Calculated properties

According to rigid-ion Morse (force field), α-lithium metaaluminate has a mean atomic volume of 7.9 Å³ per atom. Experimentally, LiAlO2 (P41212) has a volume of 10.43 Å³/atom (345 K, diffraction).
At the GFN1-xTB (tight binding) level, SnSi4C5 in I-4m2 shows a mean atomic volume of 11.7 Å³ per atom.
According to r2SCAN, CSiO4 in No. 20 has a mean atomic volume of 10.1 Å³ per atom.
According to AM05, FeTeS in No. 31 has a mean atomic volume of 16.8 Å³ per atom.
At the PBE level, Ti2Ni2SnSi in No. 31 shows a mean atomic volume of 15.2 Å³ per atom.
At the MACE-MPA-0 (machine-learned potential) level, Zn2Cd2SSeTe2 in No. 25 shows a mean atomic volume of 28.8 Å³ per atom.
According to PBEsol, ordered Ge0.375Sn0.25Si0.375 in No. 8 has a mean atomic volume of 24.3 Å³ per atom.
At the PBEsol level, LaPd2Al2 in No. 129 shows a mean atomic volume of 19.3 Å³ per atom.
According to SevenNet-0 (machine-learned potential), Hf4TaNb3Re4 in No. 10 has a mean atomic volume of 18.7 Å³ per atom.
According to SevenNet-l3i5 (machine-learned potential), YZnAsO in No. 129 has a mean atomic volume of 17.7 Å³ per atom.
According to PET-OMAD-S (machine-learned potential), CaBi2 in No. 63 has a mean atomic volume of 29.8 Å³ per atom. Experiment gives it a volume of 30.82 Å³/atom (diffraction).
According to MACE-MPA-0 (machine-learned potential), LaRhSb in No. 189 has a mean atomic volume of 23.3 Å³ per atom.
According to PET-OMAD-S (machine-learned potential), SnGeSeTe in No. 38 has a mean atomic volume of 26.3 Å³ per atom.
At the PBEsol level, Na8IrPtO8 in P4/m shows a mean atomic volume of 13.2 Å³ per atom.
At the PET-OMat-S (machine-learned potential) level, ZrSiC2 in No. 156 shows a mean atomic volume of 13.5 Å³ per atom.
According to MACE-MPA-0 (machine-learned potential), K2Na2OICl in No. 107 has a mean atomic volume of 29.4 Å³ per atom.
According to PBE+D3(BJ), 1T-TiSe2 in P-3m1 has a mean atomic volume of 20.5 Å³ per atom. Experimentally, it has a volume of 21.60 Å³/atom (diffraction).
According to revTPSS, InGa3P3As in No. 1 has a mean atomic volume of 22.2 Å³ per atom.
According to PBE, InAlN2 in P3m1 has a mean atomic volume of 13.3 Å³ per atom.
According to LDA, Pb2Ge2Se3Te3 in No. 8 has a mean atomic volume of 26.3 Å³ per atom.
According to r2SCAN, ST12 silicon has a mean atomic volume of 18.3 Å³ per atom. As measured, Si (Fd-3m) has a volume of 20.02 Å³/atom (300 K, diffraction).
At the PBEsol level, CdBe4S3Se2 in R3m shows a mean atomic volume of 17.1 Å³ per atom.
At the EAM (force field) level, Pd3Ag in No. 139 shows a mean atomic volume of 15.2 Å³ per atom.
At the rigid-ion Morse (force field) level, cubic zirconium oxide in No. 225 shows a mean atomic volume of 11.0 Å³ per atom. In the lab, ZrO2 (Fm-3m) shows a volume of 10.99 Å³/atom (diffraction).
According to PBE, SrCaTi2O6 in Fm-3m has a mean atomic volume of 12.1 Å³ per atom.
According to SevenNet-l3i5 (machine-learned potential), manganese metastannate (MnSnO3) in No. 155 (remark: not the ground state) has a mean atomic volume of 12.5 Å³ per atom. When MnSnO3 (R-3) is measured, the volume is 12.02 Å³/atom (diffraction).
At the MACE-MPA-0 (machine-learned potential) level, Cs2GeCS in No. 187 shows a mean atomic volume of 28.7 Å³ per atom.
According to PET-OMat-S (machine-learned potential), Au3In in Pmmn has a mean atomic volume of 18.9 Å³ per atom. In experiments on it, the volume is 17.98 Å³/atom (diffraction).
At the SevenNet-0 (machine-learned potential) level, CsLiCl2 in P4/nmm shows a mean atomic volume of 29.4 Å³ per atom.
According to LDA, sodium ferrite (NaFeO2) in No. 166 has a mean atomic volume of 9.0 Å³ per atom. Experimentally, NaFeO2 (Pna21) has a volume of 13.60 Å³/atom (diffraction).
At the r2SCAN+D4 level, Sb2SeTe2 in No. 160 shows a mean atomic volume of 30.9 Å³ per atom. Measurements on Sb2SeTe2 (R-3m) find a volume of 30.32 Å³/atom (302 K, diffraction).
At the r2SCAN level, BYNO (Ba2YNbO6) in No. 225 shows a mean atomic volume of 15.1 Å³ per atom. Experimentally, it has a volume of 14.99 Å³/atom (diffraction).